Crystal & Symmetry & Case & measured & Theory & Remark & Result \\
\hline
In3SbTe2 & Immm & on the lattice of Sc3SbTe2 & - & DFT-PBEsol & - & DOS within ~0.2 eV of E$_F$ 0.258 states/eV per atom \\
NaBaAs & P63/mmc & - & - & optPBE-vdW & - & computed band gap 0.0 eV \\
Cs4CdHgBr2 & Amm2 & - & - & DFT-r2SCAN & - & formation enthalpy -1.1 eV/atom \\
MoIr5 & Cmmm & at 8 GPa & - & DFT-r2SCAN & - & volume per atom 14 Å3/atom \\
Ba1 Ir2 Ti2 & I4/mmm, #139 & - & - & PBEsol+U & - & computed band gap 0.0 eV \\
Ca1 O6 Pb2 W1 & C2/m, #12 & - & - & MACE-MPA-0 (machine-learned potential) & - & θ$_D$^el 290.0 K \\
Ge1 Pt1 Zr1 & P$\bar{6}$m2, #187 & - & - & DFT-HSE06 & doubtful: it includes the strain energy of another functional's geometry & formation enthalpy -1.1 eV/atom \\
Ag5 Ir2 & C2/m, #12 & - & - & DFT-HSE06 & - & volume per atom 17 Å3/atom \\
Ce1 Cu1 Ge1 & P6$_3$/mmc, #194 & - & saturation moment per atom 0.4 μB (powder, 4.2 K, magnetization to 35 T extrapolated to zero field) & GAM & doubtful: it relaxed to a cell whose proportions differ from the given one's by over 8% & net magnetic moment μ 0.3 Bohr magnetons per atom \\
Cd1 Na1 O2 Rb1 & C2/m, #12 & - & - & DFT (LDA) & - & computed band gap 1.0 eV \\
Br1 Cl5 Cs1 In2 Y1 & P1, #1 & - & - & DFT-PBEsol & - & volume per atom 35 Å3/atom \\
Ti2Re & P-3m1 & - & - & DFT-r2SCAN & - & crystal density 10.00 g/cm^3; avg. NN distance r$_{NN}$ 2.660 Å; unit-cell edge length a 4.373 Å; c-axis length 2.826 Å; average Re-site bond length (8 nearest neighbors) 2.701 Å \\
H2 Hf1 Se1 & R3m, #160 & under biaxial strain of -1.5% in the (0001) plane & - & MACE-MPA-0 (machine-learned potential) & - & wavenumber of the lowest-lying optical phonon at the Brillouin zone centre (negative if imaginary) 152.3 cm^-1 \\
dicobalt boride & I4/mcm, #140 & under biaxial strain of -0.8% in the (001) plane & unstrained Co2B (I4/mcm): saturation moment per atom 0.5222 μB (single crystal, easy-axis spontaneous magnetization from Arrott-Belov plots) & optB88-vdW & - & net magnetic moment μ 0.6 Bohr magnetons per atom \\
Al1 Ir1 Ta1 & Imma, #74 & - & - & PET-OMat-S (machine-learned potential) & - & formation enthalpy -0.6 eV/atom \\
Ag1 Mg2 Sc1 & P4mm, #99 & - & - & PET-OMat-S (machine-learned potential) & - & wavenumber of the lowest-lying optical phonon at the Brillouin zone centre (negative if imaginary) 119.5 cm^-1 \\